Simulation summary

Compound & Space group & System & Functional & Result & measured \\
\hline
Ra₂BiNbO₆ & R-3 & - & HSE06 hybrid DFT & net magnetic moment μ 0.00 μB per atom & - \\
U₇B₂C₇ & Cmmm & - & r2SCAN meta-GGA & volumetric mass density 12.92 g/cm3; ΔE vs. competing phases 36 meV/atom; cohesive energy 6.82 eV per atom; DOS(E_F) 0.89 per eV per atom & - \\
Os2ReO6 & P42/mnm & - & DFT (PBEsol) & atomic volume 10.7 Å³ per atom & - \\
Pb₂HfTiO₆ & R3m & compare: mixture & DFT (PBEsol) & E_g (PBEsol) 2.45 eV & - \\
Li₄NH (lithium nitride hydride) & I4₁/a & - & r2SCAN meta-GGA & E_f -0.46 eV per atom & - \\
LiPdTe & P4/nmm & - & r²SCAN+rVV10 & computed energy gap 0.00 eV & - \\
V₂FePd₃ & Cmmm & - & r2SCAN meta-GGA & net magnetic moment μ 0.00 μB per atom & - \\
monoclinic CuF2 & P21/c & - & HSE06 hybrid DFT & maximum local magnetic moment 0.82 μ_B; magnetisation μ_0M 0.00 T; lowest energy among non-FM spin configurations, referenced to FM -18 meV per magnetic atom & ordered moment = 0.75 μB (for Cu, at 1.9 K, by neutron diffraction, on a powder) \\
Sr2CaIr3 & P63/mmc & - & r2SCAN meta-GGA & bulk modulus 90 GPa & - \\
La₉Ni₂Sb₃As₆ & P-3m1 & - & r2SCAN meta-GGA & atomic volume 28.5 Å³ per atom & - \\
HoO(OH) & Pmn21 & - & r²SCAN+rVV10 & atomic volume 11.2 Å³ per atom & - \\
LiBeBO₃ & C222 & - & r2SCAN meta-GGA & E_f -2.58 eV per atom & - \\
Zr₂SbSe₅I & C2/m & - & r²SCAN+rVV10 & net magnetic moment μ 0.00 μB per atom & - \\
Tl₃B₃S₁₀ & P-1 & - & r2SCAN meta-GGA & E_f -0.43 eV per atom & - \\
SrTa₂O₆ (strontium metatantalate) & P4/mmm & - & DFT (PBEsol) & net magnetic moment μ 0.00 μB per atom & - \\
LiV₂O₄ & Fd-3m & - & r2SCAN meta-GGA & computed energy gap 0.00 eV & - \\
Al(HF₂)F₂ & C2/m & - & HSE06 hybrid DFT & computed minimum direct band gap 10.91 eV & - \\
CaLuCuS3 & P21/m & - & HSEsol & computed minimum direct band gap 1.59 eV; volumetric mass density 5.16 g/cm3; ΔE vs. competing phases 10 meV/atom & - \\
Ca4SbPO & P4/nmm & - & r²SCAN+rVV10 & net magnetic moment μ 0.00 μB per atom & - \\
FrTlGeBr₆ & F-43m & - & HSEsol & net magnetic moment μ 0.00 μB per atom & - \\
BaHgPb & P6₃/mmc & - & r²SCAN+rVV10 & volumetric mass density 8.75 g/cm3; ΔE vs. competing phases 19 meV/atom; cohesive energy 2.66 eV per atom; DOS(E_F) 0.09 per eV per atom & - \\
Li3Ni3CoO8 & R-3m & - & r2SCAN meta-GGA & volumetric mass density 4.89 g/cm3; ΔE vs. competing phases 50 meV/atom; cohesive energy 4.54 eV per atom; DOS(E_F) 0.28 per eV per atom & - \\
NaAl₂F₇ & Imma & - & r2SCAN meta-GGA & bulk modulus 74 GPa & - \\
quadruple perovskite YCu₃Cr₄O₁₂ & - & - & r2SCAN meta-GGA & maximum local magnetic moment 2.08 μ_B; magnetisation μ_0M 0.00 T; lowest energy among non-FM spin configurations, referenced to FM -47 meV per magnetic atom & - \\